First-principles data

HISS+SOC predicts that Bi<sub>2</sub>OS<sub>2</sub> (space group #72) (shear strain of +1.5% between the [100] and [001] directions) has a computed smallest direct gap of 2.016 eV. As measured, unstrained Bi2OS2 (tetragonal layered, CeOBiS2 type, P4/nmm) has a band gap of 0.99 eV (powder, diffuse reflectance).
r2SCANh gives stannite SnHgCu<sub>2</sub>S<sub>4</sub> ((001) plane strained biaxially by -1.5%) a computed smallest direct gap of 0.641 eV. Experiment gives unstrained SnHgCu2S4 (I-42m) an optical gap of 0.9 eV (at an unstated temperature).
HSE06 gives ordered AlP<sub>0.4</sub>As<sub>0.6</sub> (space group #8) (at 6 GPa) a computed smallest direct gap of 2.430 eV.
r2SCANh predicts that SrCa2As2 (space group P-3m1) has a computed smallest direct gap of 2.724 eV.
HSE06 predicts that Cs<sub>2</sub>GeF<sub>2</sub>Cl<sub>4</sub> (space group #139) (+3% equibiaxial strain in (001), other strain components zero) has a computed smallest direct gap of 4.707 eV.
HSE06 gives HfThCl8 (space group I-4m2) (+1.5% biaxial strain in the (110) plane) a computed smallest direct gap of 4.715 eV.
HISS predicts that Au<sub>2</sub>Ca<sub>4</sub>AsP (space group #10) has a computed smallest direct gap of 0.742 eV.
PBEsol gives Zn5S2Se3 (space group R3m) a computed smallest direct gap of 1.319 eV. As measured, ZnS0.4Se0.6 (alloy, F-43m) has a band gap of 2.83 eV (film, optical transmittance).
HSE06 gives orthorhombic BaSi2 (space group Pnma) a computed smallest direct gap of 1.503 eV. As measured, BaSi2 (Pnma) has a smallest direct gap of 1.39 eV (film, 500 nm, 295 K, direct absorption edge from photocurrent spectrum).
B3PW91 predicts that B<sub>5</sub>N<sub>3</sub>PAs (space group #44) ((100) plane strained biaxially by +3%) has a computed smallest direct gap of 1.677 eV.
DSH gives In<sub>2</sub>Sb<sub>2</sub>S<sub>3</sub>Se<sub>3</sub> (space group #160) ((0001) plane strained biaxially by -1%) a computed smallest direct gap of 1.471 eV.
HISS gives ZnPbSe<sub>2</sub> (space group #186) a computed smallest direct gap of 2.096 eV.
DD-RSH-CAM predicts that Sc<sub>2</sub>O<sub>3</sub> (space group #12) (in the Ga<sub>2</sub>O<sub>3</sub> lattice) (remark: doubtful: a control may not isolate what it is meant to, or may not be quite as described) has a computed smallest direct gap of 6.241 eV. Experimentally, unstrained Sc2O3 (Ia-3) has a band gap of 6.3 eV.
LC-ωPBE predicts that Li2O (space group Pnma) (+1.6% uniaxial strain along [100]) has a computed smallest direct gap of 13.23 eV.
r2SCAN gives Cd<sub>2</sub>GeTe<sub>4</sub> (space group #82) (in the Hg<sub>2</sub>GeTe<sub>4</sub> lattice) a computed smallest direct gap of 0.922 eV.
mBJ predicts that In<sub>3</sub>PAs<sub>2</sub> (space group #119) has a computed smallest direct gap of 0.848 eV. Experimentally, In3PAs2 (alloy, F-43m) has a band gap of 0.7 eV (0 K, transmission edge and photoluminescence).
DSH predicts that Ga<sub>2</sub>CuLiSe<sub>4</sub> (space group #121) (uniaxial strain ∥ [100]: +0.5%) has a computed smallest direct gap of 2.134 eV.
LDA gives CsCuTe (space group P-6m2) a computed smallest direct gap of 0.766 eV.
r2SCAN+rVV10 predicts that Hf<sub>2</sub>N<sub>2</sub>Se (space group #194) (+1.5% equibiaxial strain in (0001), other strain components zero) has a computed smallest direct gap of 2.076 eV.
HSE06 gives Sn<sub>2</sub>TiSe<sub>6</sub> (space group #12) a computed smallest direct gap of 0.907 eV.
vdW-DF3-opt1 predicts that InSc<sub>3</sub>Sr<sub>2</sub>O<sub>8</sub> (space group #8) ((100) plane strained biaxially by +2.25%) has a computed smallest direct gap of 3.034 eV.
HISS predicts that In<sub>3</sub>CuSb<sub>2</sub>Te<sub>2</sub> (space group #115) (uniaxially strained by -3% along [100], zero transverse strain) has a computed smallest direct gap of 0.899 eV, an energy relative to the unstrained cell of 8.360 meV/atom and a uniaxial stress, positive in tension of -2.827 GPa.
r2SCAN gives B<sub>4</sub>PAsSb<sub>2</sub> (space group #25) (at 6 GPa) a computed smallest direct gap of 0.330 eV.
PBEsol gives Cd<sub>8</sub>S<sub>3</sub>SeTe<sub>4</sub> (space group #156) (remark: doubtful: the gap is so narrow that the bands may be crossed or inverted) a computed smallest direct gap of 0.041 eV.
HSE06 predicts that Zn<sub>2</sub>Hg<sub>2</sub>MgSe<sub>5</sub> (space group #119) has a computed smallest direct gap of 1.094 eV.
DD-r2SCANH predicts that ordered Mg<sub>0.75</sub>Cd<sub>0.25</sub>Te (space group #215) (uniaxial strain ∥ [111]: -1%) has a computed smallest direct gap of 3.154 eV. In the lab, Mg0.75Cd0.25Te (alloy, F-43m) shows a band gap of 2.8 eV (film).
r2SCAN+D3(BJ) gives HfTeSe (space group #12) (+1.5% equibiaxial strain in (100), other strain components zero) a computed smallest direct gap of 0.515 eV.
HSE06 gives wurtzite-derived Zn<sub>2</sub>PN<sub>3</sub> ((010) plane strained biaxially by +1%) a computed smallest direct gap of 4.893 eV.
evGW@r2SCAN predicts that HfBaSb<sub>2</sub>O<sub>8</sub> (space group #12) has a computed smallest direct gap of 5.770 eV.
rVV10 gives SnZrHfS<sub>6</sub> (space group #146) a computed smallest direct gap of 0.896 eV.
HSE06 gives AuBO<sub>2</sub> (space group #69) a computed smallest direct gap of 2.540 eV and a hole mass (harmonic mean over directions) of 1.019 m_e.
MS1 gives Al<sub>3</sub>GaAs<sub>2</sub>Sb<sub>2</sub> (space group #156) (shear strain of +2.25% between the [0001] and [11-20] directions) (remark: doubtful: the gap is so narrow that the bands may be crossed or inverted) a computed smallest direct gap of 0.027 eV.